Simulation summary

cesium chlorate in #160 / r2SCAN / maximum electromechanical coupling coefficient k_t² 1.5 % / maximum longitudinal piezoelectric strain coefficient 6.3 pC/N / highest longitudinal piezoelectric stress constant 0.14 C/m2 / highest e31,f of a substrate-clamped film 0.07 C/m2 / piezoelectric voltage coefficient g33 along the direction of its maximum 133.0 mV m/N / largest ratio of the squared effective piezoelectric coefficient e31,f to the absolute permittivity 0.1 GPa
huebnerite manganese tungstate / r2SCAN / calculated density 7.35 g cm⁻³ / formation energy with respect to competing phases -91 meV per atom / cohesive energy 6.06 eV per atom; vs lab value: density = 7.12 g/cm³ (huebnerite, natural mineral)
Ni3InSnSe2 in #166 / phonons alone in PBEsol, at 300 K / electron mean free path λ (300 K) 4.9 nm
ordered CaGa0.5Al0.5Si in #187 / r2SCAN+rVV10 / heat of formation -0.49 eV per atom
LaVGe3 in #194 / r2SCAN+rVV10 / heat of formation -0.67 eV per atom
filled skutterudite CaOs4Sb12 in #204 / r2SCAN / magnetic moment 0.00 μB per atom
BaAgP in #194 / HSE06 / computed minimum vertical gap between the valence and conduction bands 1.10 eV
KCuZnHfSe4 in #40 / r2SCAN+rVV10 / electron effective mass for density of states calculations 0.69 m0 / smallest principal value of the conduction-band effective mass tensor 0.57 m0 / effective electron mass mn* in the direction of largest mass 1.55 m0 / energy separation to the next conduction band at the CBM 0.18 eV / density of states effective mass of holes mdh 1.34 m0 / hole effective mass in the lightest direction 0.40 m0
ordered Ca3GeSe1.5S2.5 in #160 / an optimally tuned hybrid (PBE-based) / tuned amount of Fock exchange in the short range 36.0 % / WF spread Ω for the orbital used to tune the hybrid 3.99 Å²
TiP2S6 in Fdd2 / PBEsol, quasi-harmonic to first order / direction-averaged linear CTE at 300 K from PBEsol 11.6 ppm/°C / average αL (PBEsol, 300–1000 K) 12.5 ppm/°C / thermodynamic Gruneisen parameter γth from PBEsol at T = 300 K 0.23 / PBEsol temperature derivative of pressure at constant volume at 300 K 0.30 MPa/K
chalcopyrite In0.5Ga0.5P / r2SCAN+rVV10 / cell volume per atom 22.6 Å^3/atom
Y2TcCH5 in #107 / a learned potential, on a structure that the potential relaxed and DFT didn't / MLIP-relaxed volume (no DFT relaxation) 10.49 Å^3/atom / MLIP formation energy (MLIP-relaxed structure, no DFT relaxation) -0.339 eV per atom / energy relative to competing phases from a machine-learning potential, on a geometry optimized with the potential but not with DFT 239 meV per atom
Ca2Pd in #62 / r2SCAN, from the optical spectrum / intraband plasma frequency 3.09 eV
ZnSb2 in #98 / HSE06 / computed band gap 0.00 eV
chalcopyrite zinc germanium arsenide in #122 / HSE06 / computed band gap 0.98 eV; vs lab value: band gap = 1.15 eV
BaSc2S4 in #10, temperature: 300 / Boltzmann equation in PET-MAD, on a structure that the potential relaxed and DFT didn't / direction-averaged lattice thermal conductivity at 300 K from the phonon BTE with a machine-learning interatomic potential 3.94 W/m·K / lattice contribution to the thermal conductivity at 300 K, maximum over all directions (Boltzmann transport, machine-learnt potential) 5.19 W/m·K / κL along the lowest-κ direction at 300 K (MLIP, BTE) 2.70 W/m·K / highest-to-lowest directional ratio of lattice thermal conductivity κl at 300 K obtained by solving the BTE with a machine learning potential (MLP) 1.92 / isotropic average of κl at 300 K in the absence of isotopic disorder (MLFF-based Boltzmann transport calculation) 3.95 W/m·K / average phonon linewidth-to-frequency ratio at 300 K from the Boltzmann transport equation with a machine-learned interatomic potential 1.8 %
CsW4S8 in #2 / r2SCAN / cell volume per atom 25.2 Å^3/atom
TaO2I in Cm / r2SCAN+rVV10 / frequency of the lowest-lying optical mode 3 1/cm / highest zone-centre phonon wavenumber with the longitudinal-optical (LO) correction 800 1/cm
TlPbBr2Cl in #63 / r2SCAN+rVV10 (remark: without LO-TO splitting) / highest-frequency Γ mode without LO–TO splitting 221 1/cm
delafossite-type copper tantalum nitride / r2SCAN / computed Kane parameter Ep for the transition across the lowest direct bandgap 1.71 eV
ordered Ta0.5Nb0.5SeCl in #156 / r2SCAN+D4 / formation energy with respect to competing phases 37 meV per atom
LiLaSn2 in Cmcm / PBEsol / room-temperature resistivity 45.0 micro-ohm cm
HfGeTe4 in #31 / r2SCAN+rVV10 / computed Kane parameter Ep for the transition across the lowest direct bandgap 0.58 eV / computed absorption onset offset E_onset − Eg 0.24 eV
Na3BiO4 in #13 / Boltzmann equation in r2SCAN / average κL at 300 K (BTE, r2SCAN) 2.91 W/m·K / lattice thermal conductivity anisotropy ratio κ_max/κ_min at 300 K (BTE, r2SCAN) 1.43 / lattice contribution to the thermal conductivity along the least conducting axis at 300 K, calculated by solving the BTE with the r²SCAN functional 2.39 W/m·K